| Formula | Symmetry | Case | Functional | Calculated electronic band gap [eV] | measured |
|---|---|---|---|---|---|
| Ru2Ni2CuAl5 | P2/m | +2.4% uniaxial strain along [001], other dimensions held | PBE | 0.00 | - |
| BN | P-6m2 | +1% uniaxial strain along [11-20] | GW (G0W0@PBE) | 5.75 | unstrained BN (P-6m2): optical gap = 6.04 eV (deep-UV cryogenic micro-photoluminescence of the exciton) |
| ilmenite-type ZnGeO3 | R-3 | - | GLLB-SC | 4.03 | - |
| Hf3NbO8 | Pm-3m | -3% biaxial strain in the (001) plane | PBEsol | 0.00 | - |
| Ba2ZrTiO6 | Pmm2 | +0.5% biaxial strain in the (010) plane | vdW-DF-cx | 2.30 | unstrained Ba2ZrTiO6 (alloy, Pm-3m): band gap = 3.3 eV (diffuse reflectance) |
| K2TaNbO6 | P4/mmm | +2.4% shear strain between [100] and [001] | HSE06@PBE | 3.48 | unstrained KTa0.5Nb0.5O3 (alloy): band gap = 3.6 eV |
| cubic perovskite CsPbF3 | - | +1% uniaxial strain along [111], other dimensions held | HSE06@PBE | 3.36 | - |
| PbCdI4 | P3m1 | - | LDA | 1.76 | - |
| WMoS3Te | P3m1 | - | r2SCAN+rVV10 | 0.59 | - |
| KCaCO3F | P-6m2 | +2% biaxial strain in the (0001) plane, other dimensions held | revTPSS | 4.74 | - |
| CdZn3O4 | Amm2 | - | LDA (VWN) | 0.27 | CdZn3O4 (alloy, P63mc): band gap = 2.46 eV (film, near-band-edge luminescence) |
| rutile MgF2 | P42/mnm | - | PBE+D3(BJ) | 6.94 | band gap = 12.2 eV |